Calculated properties

Within DFT (r2SCAN), Hf5La3N10Y2 [R3m] is found to have a density of 9.79 g/cm³, an energy above competing phases of 19 meV/atom, a cohesive energy of 6.84 eV/atom and a states at Fermi level of 0.24 per eV per atom.

the AlGa2S2Se2 (0001) surface [P63/mmc] was studied in r2SCAN+rVV10, where its semilocal electron affinity equals 5.63 eV and its semilocal ionisation energy equals 7.46 eV.

O7Si4Te [Cm] was studied in r2SCAN+rVV10, where its formation energy equals -2.6 eV/atom.

the ordered Hf0.5Ti0.5C (10-14) surface [R-3m] was studied in DFT (r2SCAN), where its work function equals 4.3 eV.

The (10-11) surface of Zr2W3Re [P63/mmc] was studied in DFT (r2SCAN), where its work function equals 3.5 eV.

Within G₀W₀@r2SCAN (with r2SCAN's spin-orbit coupling added), In2GaN3 [Pna21] is found to have a calculated least direct gap by G0W0 with spin-orbit coupling of 1.27 eV and a calculated excess of the least direct gap over the band gap by G0W0 with spin-orbit coupling of 0.00 eV.

Within DFT (r2SCAN), the Br16H2Mg9O2S24W12 (0001) surface [P3] is found to have a surface energy of 0.0 J/m2.

Ni6Si2Tm3 [Im-3m] was studied in DFT (r2SCAN), where its formation energy equals -0.7 eV/atom.

Rb2TiO3 [Cmce] was studied in an optimally tuned hybrid (PBE-based), where its tuned share of exact exchange at short range equals 25.4 % and its spread of the Wannier function that it's tuned on equals 1.31 Å².

Within r2SCAN+rVV10, Ba4Na2O5 [P-1] is found to have a shear modulus of 28 GPa and a Young's modulus of 74 GPa.

the ordered K0.5Na0.5BTeO5 (100) surface [Pna21] was studied in DFT (r2SCAN), where its ionization potential equals 6.2 eV.

Within r2SCANh, NaO24TcY11Zr3 [P1] (remark: the magnetic order is undecided) is found to have a largest atomic moment of 3.02 μB, a magnetisation of 0.10 T and a lead of parallel spins over the best other order of 0.0 meV per magnetic atom.

Within DFT (r2SCAN), Pd8Zn4Al4H [P4mm] (no spin) is found to have a density of 8.87 g/cm³, a cohesive energy of 3.89 eV/atom and a states at Fermi level of 0.343 per eV per atom.

Ni3Sb4Zr3 [I-43d] was studied in the study of doping limits (r2SCAN, against HSE06's band edges), where its p-type doping limit above the valence-band top equals -0.55 eV and its n-type doping limit below the conduction-band bottom equals -0.41 eV.

Within r2SCAN+rVV10, CoCuSb2Zn2 [I-42d] is found to have a volume of 17 Å³/atom.

Within DFT (r2SCAN), DyRuSi2 [P21/m] is found to have a density of 7.57 g/cm³, an energy above competing phases of 2 meV/atom and a states at Fermi level of 0.38 per eV per atom.

Within DFT (r2SCAN), B20 GeRu is found to have a bulk modulus of 187 GPa.

Mo10Nb4P7S14 [P321] was studied in r2SCAN+rVV10, where its shear modulus equals 24 GPa and its Young's modulus equals 65 GPa.

Br4K2Mg [I4/mmm] was studied in r2SCAN+rVV10, where its formation energy equals -1.8 eV/atom.

Within r2SCAN+U, alpha-copper(II) orthovanadate [P-1] is found to have a shear modulus of 34 GPa and a Young's modulus of 90 GPa.

the C2ClSc3 (0001) surface [P-3m1] was studied in r2SCAN+rVV10, where its surface energy equals 0.8 J/m2.

Within r2SCAN+rVV10, Se6Sn5 [C2/m] is found to have an elongation of the equilibrium shape of 1.01, a flatness of the equilibrium shape of 1.05, a share of the equilibrium shape on its main form of face of 26 %, a mean surface energy of the equilibrium shape of 0.33 J/m², a formation energy of a 5 nm particle of -0.352 eV per atom and a sphericity of the equilibrium shape of 0.95.

Within r2SCAN+rVV10, CIY [C2/m] is found to have a density of 5.14 g/cm³, an energy above competing phases of -20 meV/atom, a cohesive energy of 5.56 eV/atom and a states at Fermi level of 0.33 per eV per atom.

CuKS4Y2 [Cmcm] was studied in DFT (r2SCAN), where its volume equals 23 Å³/atom. Measurements on it find a volume of 22.50 Å³/atom (diffraction).